V3N2 (01-12) [R-3c]; DFT-r2SCAN; E_vac − EF: 3.41 eV
MnRu3Si8 [C2/m], j: 1.1, double counting: fixed, kelvin: 600; r²SCAN+DMFT at 600 K with J = 1.1 eV and a fixed double counting, paramagnetic; gap in the paramagnetic DMFT spectral function: 0.0 eV; DMFT long-time local moment along one axis in the paramagnetic state, maximum over sites: 1.38 Bohr magnetons; maximum DMFT instantaneous local moment √⟨m_z²⟩: 2.18 Bohr magnetons
InGeSe [R-3m]; r²SCAN+rVV10; average volume per atom: 27.3 A^3/atom
ZnNi4O8 [R-3m]; r²SCAN+U; average volume per atom: 10.5 A^3/atom
Y3GaN2 [P6_3/mmc]; DFT-r2SCAN; net magnetization: 0.00 μB/atom
ZnIn2GeN4 [I-42m]; DFT-HSE06; calculated min. direct gap: 1.54 eV; bandgap calculated with spin–orbit coupling (SOC): 1.53 eV
LiCaPaF8 [I-4]; a fit to the RPA's screening (on r²SCAN's bands); inverse screening length μ: 1.41 Å⁻¹
LiClO4·3H2O [P6_3mc]; DFT-HSE06; calculated bandgap: 7.75 eV
MgPd [P4/mmm]; DFT-r2SCAN; average volume per atom: 15.7 A^3/atom [experimental value: MgPd (Pm-3m): volume = 15.78 Å³/atom (diffraction)]
Zr3Fe4Sn4 [Pnma]; DFT-r2SCAN; average volume per atom: 18.1 A^3/atom
CuZn2V2O8 [P-1]; r²SCAN+U+rVV10; average volume per atom: 11.9 A^3/atom
Fe2MnGa [Immm]; DFT-r2SCAN; crystallographic density Dx: 7.67 g cm⁻³; energy relative to competing phases: 77 meV atom⁻¹; cohesion energy: 3.91 eV atom⁻¹; density of states at the Fermi level: 0.60 per eV per atom
changchengite (BiIrS); derived from DFT (r²SCAN); band gap of the r2SCAN starting point for G0W0: 1.02 eV
YZrFe4 (210) [F-43m]; DFT-r2SCAN; surface energy σ: 2.03 J/m^2
TiMn2Ga5 [I4/mmm]; DFT-r2SCAN; average volume per atom: 14.5 A^3/atom
Au2Bi [Fd-3m], (211) surface; DFT-r2SCAN; surface energy σ: 0.69 J/m^2
Y3CoAl3 [Cmcm]; DFT-r2SCAN; ΔHf: -0.36 eV atom⁻¹
Ba3Sc4O9 [R-3m]; DFT-HSE06; calculated min. direct gap: 5.27 eV
Li2CaO2 [P-3m1]; AFQMC on the volume (with the RPA's size correction and r²SCAN+rVV10's curve); bulk modulus from auxiliary-field quantum Monte Carlo: 96.6 GPa; V_AFQMC: 10.52 A^3/atom
Pr12Ni6Tl [Im-3]; DFT-r2SCAN; average volume per atom: 27.3 A^3/atom
half-Heusler TiNiSn (110) [F-43m], treated as non-magnetic; DFT-r2SCAN; surface energy σ: 2.03 J/m^2
Mn2Pd3 (110) [I4/mmm]; DFT-r2SCAN; E_vac − EF: 4.41 eV
Ti5NbC6 [C2/m]; DFT-r2SCAN; crystallographic density Dx: 5.42 g cm⁻³; energy relative to competing phases: -3 meV atom⁻¹; cohesion energy: 7.24 eV atom⁻¹; density of states at the Fermi level: 0.19 per eV per atom
Sn3Se4 [Cmmm]; DFT-HSE06; calculated bandgap: 0.00 eV
Cu7Ga [Fm-3m]; DFT-r2SCAN; bulk modulus K: 156 GPa
Ca3Zr2O7 [Cmcm]; DFT-HSE06; calculated bandgap: 5.04 eV
chalcopyrite-type ZnSnP2; r²SCAN+rVV10; average volume per atom: 22.4 A^3/atom
CaFeO2 [P-421m]; r²SCAN+U; crystallographic density Dx: 4.15 g cm⁻³; energy relative to competing phases: 35 meV atom⁻¹
ReRh2Pt2 [I4/mmm], (107) surface; DFT-r2SCAN; surface energy σ: 2.28 J/m^2
MgBe2H6 [C2/c]; r²SCAN+rVV10 (remark: the crystal is unstable); H2 release energy: 0.21 eV per molecule
RbCoF3 [P63/mmc]; DFT-r2SCAN; ΔHf: -2.59 eV atom⁻¹
RaSn [Cmcm]; DFT-r2SCAN; average volume per atom: 43.0 A^3/atom